First-principles data

TbMnO3 (terbium manganite) in Pnma, no. 62 by HSE06 (remark: 4f levels left out) -> calculated band gap 2.71 eV [experimental value: smallest direct gap 1.7 eV (single crystal, 295 K, ellipsometry)]
SrO2 (strontium peroxide) in P-6m2, no. 187 by r²SCAN -> volume 16.5 Å³ per atom [experimental value: SrO2 (I4/mmm): volume 13.76 Å³/atom (diffraction)]
La5Rh3Se2 in P-3m1, (10-12) surface by r²SCAN -> surface energy 0.75 J/m²
strontium gold sulfide SrAu4S3 in P2_1/m, no. 11 by r²SCAN -> volume 23.6 Å³ per atom
gallium aluminum arsenide Ga6AlAs7 in R3m, no. 160 by a photovoltaic cell's simulation (drift-diffusion, with HSE06's gap and AMSET on r²SCAN's bands) -> cell efficiency in sunlight 19.4 %, fill factor in sunlight 78 %, short-circuit current per watt in sunlight 325 mA/W, open-circuit voltage in sunlight 0.76 V
Hf3Ti2Co2Pd13 in C2/m by r²SCAN -> shear modulus 79 GPa, Young's modulus 207 GPa
barium zinc zirconium sulfide Ba2ZnZrS5 in Pnma, no. 62 by r²SCAN -> calculated least direct gap 1.79 eV
MnGeO4 in I4_1md, no. 109, (110) slab by r²SCAN+U -> surface energy 1.34 J/m²